compound  space group  system  functional  remark  result  lab value
trigonal SnWMoSe6 (tin tungsten molybdenum selenide)  P3m1  -  rev-vdW-DF2  doubtful  DOS within ~0.2 eV of E_F 0.339 states/eV per atom  -
tetragonal Cu2MnGaSe4 (copper manganese gallium selenide)  I-4  uniaxial strain ∥ [001]: +0.5%  MACE-MPA-0 (machine-learned potential)  -  ΔE vs. the undeformed cell 0.054 meV per atom; uniaxial tensile stress (negative in compression) 0.151 GPa  -
orthorhombic W-Mo compound W2Mo  Fmmm  -  DFT-r2SCAN  -  distance from W to its farthest first-shell neighbor 2.748 Å  -
tetragonal RuMoSi4 (ruthenium molybdenum silicide)  P4/mmm  -  DFT-r2SCAN  -  ΔE_f -0.2 eV atom⁻¹  -
trigonal ordered Mg0.5Zn0.5O  P3m1  uniaxial [11-20] strain of +3%, laterally clamped  DFT-PBEsol  -  total (electronic + ionic) dielectric constant 8  -
Pt3ZnO6  Cmmm  +1% uniaxial strain along [100]  DFT-r2SCAN  -  electron effective mass m* 0.64 m_e  -
tetragonal Sr-Al compound SrAl4  I4/mmm  -  DFT (LDA)  -  V/N 21 Å3/atom  -
orthorhombic ordered Mg0.5Zn0.5Te0.25Se0.75  Fmm2  +1.5% (001) biaxial strain, out-of-plane dimension fixed  HSE06@PBE  -  calculated minimum direct band gap 2.276 eV  -
Bi3AsSe6  -  nanosheet, uniaxially strained by +2.4% along a shortest lattice vector  DFT-r2SCAN  doubtful  electron affinity χ 5.3 eV  -
ZnAl2O4 spinel  Fd-3m  -1.2% biaxial strain in the (001) plane  SevenNet-0 (machine-learned potential)  -  V/N 10 Å3/atom  unstrained ZnAl2O4 (Fd-3m): volume 9.44 Å³/atom (diffraction)
tetragonal ordered Hf0.5Zr0.5N  P4/mmm  -  DFT-PBEsol  doubtful  Fermi velocity averaged over the Fermi surface 10.53 10⁵ m/s  -
orthorhombic Hf2TiNb2N5 (hafnium titanium niobium nitride)  Immm  -  DFT-r2SCAN  doubtful: it includes the strain energy of another functional's geometry  ΔE_f -1.6 eV atom⁻¹  -
SnSiC2  P63mc  +1.5% uniaxial strain along [11-20], other dimensions held  SevenNet-l3i5 (machine-learned potential)  -  ΔE vs. the undeformed cell 2.527 meV per atom; uniaxial tensile stress (negative in compression) 4.021 GPa  -
monoclinic YScSi2O7  C2  (001) plane strained biaxially by -0.5%  DFT-PBE  -  ΔE vs. the undeformed cell 0.507 meV per atom; mean in-plane stress σ_∥ (positive = tensile) -1.094 GPa  -
rhombohedral NaAgClBr  R3m  (0001) plane strained biaxially by +1.5%  HSE06@PBE  -  calculated minimum direct band gap 3.704 eV  -
rhombohedral Cs6OBr4  R-3c  -  DFT-PBE  -  V/N 45 Å3/atom  -
Ba2SnTiO6  P4/mmm  +3% uniaxial strain along [100], other dimensions held  DFT-PBE  doubtful  direction-averaged hole mass m_h (harmonic mean) 1.166 m_e  -
tetragonal PbTiO3  P4mm  -  DFT-PBE  -  total (electronic + ionic) dielectric constant 33  static permittivity 200 (ceramic, approximate)
trigonal TaWSe4 (tantalum tungsten selenide)  P-3m1  (0001) plane strained biaxially by +1%  rev-vdW-DF2  -  DOS within ~0.4 eV of E_F 0.370 states/eV per atom  -
orthorhombic Li3RuC4 (lithium ruthenium carbide)  Immm  -  MACE-MPA-0 (machine-learned potential)  doubtful: it relaxed to a cell whose proportions differ from the given one's by over 8%  V/N 11 Å3/atom  -
Li4SnSiP4  Amm2  at 3 GPa  DFT-PBEsol  -  V/N 17 Å3/atom  -
SnSi4Ge5  I-4  -1% uniaxial strain along [100]  DFT-PBEsol  -  electron effective mass m* 0.26 m_e  -
cubic Li2O (lithium oxide)  Fm-3m  (110) plane strained biaxially by +3.6%  WC  -  softest optical mode frequency at q = 0 (negative if unstable) 352.9 1/cm  -
hexagonal ordered ScGa0.5Al0.5O3  P-6m2  uniaxial strain ∥ [1-100]: -0.75%  DFT-PBEsol  -  calculated minimum direct band gap 3.368 eV  -